With GGA-PBEsol, we obtain for the (110) orthorhombic HfSnS$_{3}$Se surface in Imm2 (15.6 Å thin film) a surface energy of 0.40 J m⁻². When bulk PbSnO3 (Fd-3m) is measured, the band gap is 2.8 eV (powder, UV-vis diffuse reflectance). Calculations on the (11$\bar{2}$0) rhombohedral PbSnO$_{3}$ surface in R$\bar{3}$ (5.5 Å thin film) with r2SCAN meta-GGA yield a calculated direct band gap of 3.185 eV. With HISS, we obtain for the (110) surface of In2AlAs3 in C2221 (5.6 Å film) (remark: doubtful: the cells may differ in a second way, such as a distortion that only some of them made, so their differences needn't come from the stated change) a conduction band minimum below the vacuum level of 3.90 eV. With r2SCAN meta-GGA, we obtain for neutral antisite W on the Pt sublattice ($\mathrm{W_{Pt}}$) (site 2 of 2) in orthorhombic WPt$_{3}$ in Pmmn (32 atoms/cell) a density of electronic states g(E) within roughly 0.4 eV on either side of the Fermi level of 0.598 states/eV per atom.